Simulation summary

Crystal, Space group, lab value, Theory, Remark, Result
rutile MnF2, P42/mnm, "shear modulus = 30 GPa (single crystal, Voigt-Reuss-Hill average of measured single-crystal constants), ordered moment = 5 μB (rutile, for Mn), Poisson's ratio = 0.346 (rutile, 298 K, Hill average from single-crystal elastic constants, ultrasonic pulse), longitudinal speed of sound = 5.777 km/s (rutile, 298 K, isotropic Hill average from single-crystal elastic constants, ultrasonic pulse)", DFT-PBEsol, -, polycrystalline shear modulus in the Voigt-Reuss-Hill approximation 26.58 GPa; polycrystalline Young's modulus (Hill) 73.02 GPa; largest local spin magnetic moment μ_spin 4.416 μB; ν (Hill average) 0.374; longitudinal sound velocity vl (polycrystalline) 5.783 km/s
hexagonal Lu2ScAlO6, P-6m2, -, MACE-MPA-0 (machine-learned potential), -, polycrystalline shear modulus in the Voigt-Reuss-Hill approximation 75.39 GPa; polycrystalline Young's modulus (Hill) 195.8 GPa; C11 251.5 GPa; C12 128.2 GPa; C13 119.4 GPa; C33 223.6 GPa
wurtzite ZnSe, P63mc, "ZnSe (F-43m): shear modulus = 29 GPa (polycrystal, 298 K), Young's modulus = 69 GPa", DFT-PBEsol, -, polycrystalline shear modulus in the Voigt-Reuss-Hill approximation 27.95 GPa; polycrystalline Young's modulus (Hill) 73.28 GPa; C11 104.5 GPa; C12 49.56 GPa; C13 37.63 GPa
trigonal ordered GaTe0.25Se0.5S0.25, P3m1, -, PET-MAD-S 1.6+D3(BJ) (machine-learned potential), -, polycrystalline shear modulus in the Voigt-Reuss-Hill approximation 19.81 GPa; polycrystalline Young's modulus (Hill) 49.79 GPa; C11 93.66 GPa; C12 25.25 GPa; C13 11.46 GPa; C33 45.98 GPa
monoclinic CoAuCu2Sn4, P2/m, -, MACE-MPA-0 (machine-learned potential), -, polycrystalline shear modulus in the Voigt-Reuss-Hill approximation 29.86 GPa; polycrystalline Young's modulus (Hill) 79.47 GPa; ν (Hill average) 0.331; longitudinal sound velocity vl (polycrystalline) 3.629 km/s; S-wave velocity of the polycrystalline material 1.824 km/s; Debye characteristic temperature from elastic data 225.0 K
NbN, I41md, "NbN (hexagonal epsilon, P63/mmc): shear modulus = 201 GPa (ceramic, 300 K, ultrasonic measurements); NbN (ε, hexagonal, P63/mmc): Young's modulus = 480 GPa", MACE-MPA-0 (machine-learned potential), -, polycrystalline shear modulus in the Voigt-Reuss-Hill approximation 161.7 GPa; polycrystalline Young's modulus (Hill) 421.2 GPa; C11 646.2 GPa; C12 225.6 GPa; C13 218.8 GPa; C33 578.2 GPa
Sc4In3GaN8, Pm, -, MACE-MPA-0 (machine-learned potential), -, polycrystalline shear modulus in the Voigt-Reuss-Hill approximation 99.30 GPa; polycrystalline Young's modulus (Hill) 250.2 GPa; ν (Hill average) 0.260; longitudinal sound velocity vl (polycrystalline) 7.040 km/s; S-wave velocity of the polycrystalline material 4.009 km/s; Debye characteristic temperature from elastic data 581.7 K
tetragonal ordered Ba0.5Sr0.5TaO3, P4/mmm, -, SevenNet-l3i5 (machine-learned potential), -, polycrystalline shear modulus in the Voigt-Reuss-Hill approximation 68.97 GPa; polycrystalline Young's modulus (Hill) 183.7 GPa; C11 344.0 GPa; C12 102.5 GPa; C13 99.85 GPa; C33 345.5 GPa
B1 PbSe, -, "shear modulus = 25.3 GPa (300 K, from measured sound speeds, ultrasonic pulse-echo), Young's modulus = 65.2 GPa (rock salt, ultrasonic sound velocity), C11 = 123.7 GPa (300 K), C12 = 19.7 GPa (rock salt, 77.4 K), C44 = 15.91 GPa (298 K)", DFT-PBEsol, -, polycrystalline shear modulus in the Voigt-Reuss-Hill approximation 30.40 GPa; polycrystalline Young's modulus (Hill) 76.76 GPa; C11 138.6 GPa; C12 11.55 GPa; C44 17.64 GPa
orthorhombic Ir3O8, Cmmm, -, MACE-MPA-0 (machine-learned potential), -, polycrystalline shear modulus in the Voigt-Reuss-Hill approximation 95.30 GPa; polycrystalline Young's modulus (Hill) 252.8 GPa; ν (Hill average) 0.326; longitudinal sound velocity vl (polycrystalline) 6.303 km/s; S-wave velocity of the polycrystalline material 3.201 km/s; Debye characteristic temperature from elastic data 474.1 K
ScSbO4, I-4, -, revPBE+D3(BJ)-ATM, -, polycrystalline shear modulus in the Voigt-Reuss-Hill approximation 4.42 GPa; polycrystalline Young's modulus (Hill) 11.27 GPa; C11 18.20 GPa; C12 -2.26 GPa; C13 6.83 GPa
tetragonal In3P2As, I-4m2, -, vdW-DF2, doubtful, polycrystalline shear modulus in the Voigt-Reuss-Hill approximation 23.88 GPa; polycrystalline Young's modulus (Hill) 60.18 GPa; C11 78.27 GPa; C12 16.44 GPa; C13 30.88 GPa; C33 63.42 GPa